Simulation summary

Crystal; Symmetry; System; Functional; Result; lab value
beta-cadmium diphosphide; P43212, #96; -; HSE06; "calculated minimum vertical gap between the valence and conduction bands 2.31 eV; theoretical density 4.12 g/cm3; ΔE vs. competing phases -58 meV per atom"; "band gap 2.06 eV (single crystal, 300 K); CdP2 (α, Pna21): density 4.19 g/cm³ (single crystal, directly measured density)"
anti-CdI2-type dititanium oxide; -; -; r2SCAN+D4; formation energy from the elements -2.01 eV per atom; -
Sc2Zr4N3; P42/mnm, #136; -; r2SCAN; "shear modulus 96 GPa; E 240 GPa"; -
Be31FeO32; Fmm2, #42; -; HSE06; calculated bandgap 4.24 eV; -
chalcopyrite CuGaSe2; I-42d; -; HSE06; calculated bandgap 1.34 eV; band gap 1.68 eV (chalcopyrite, 300 K)
nickel(II) telluride; R-3m, #166; (0001) face; the study of adsorption in BEEF-vdW (on RPBE's structures); "BEEF-vdW ensemble uncertainty in the O adsorption energy 0.11 eV; standard deviation σ_BEEF of the binding energy of adsorbed OOH 0.35 eV; BEEF-vdW ensemble uncertainty in the adsorption energy difference between O and OOH 0.28 eV"; -
NaGdO2; I41/amd, #141; -; an estimate of Ce³⁺'s light (r2SCAN+U ΔSCF and a learned potential's force constants); "estimated Ce³⁺ Stokes shift 0.38 eV; predicted full width at half maximum of each of the two Ce³⁺ emission sub-bands at 300 K 262 meV"; -
Ba3PdCd3; C2/m, #12; -; r2SCAN; "theoretical density 5.86 g/cm3; ΔE vs. competing phases 17 meV per atom; cohesive energy 2.34 eV per atom; Fermi-level density of states 0.67 per eV per atom"; -
MgCd4Te5; I-4m2, #119; -; r2SCAN+rVV10; magnetic moment 0.00 Bohr magnetons per atom; -
ZrSi2O6; C2/c, #15; interstitial Fe atom (Fe_{i}); the study of a defect (r2SCAN, against HSE06's band edges); "ΔH_f of the defect at E_F = E_VBM + E_g/2 in its most favorable growth limit 1.15 eV; energy to form the interstitial from its elemental reservoir at a mid-gap Fermi level 1.15 eV"; -
Sc3GeSe2; Immm, #71; (001) face; r2SCAN+rVV10; E_surf 1.05 J m-2; -
Y3Ni6Zn5; Immm; -; r2SCANh; "maximum on-site magnetic moment 0.27 Bohr magnetons; spontaneous magnetization 0.03 T"; -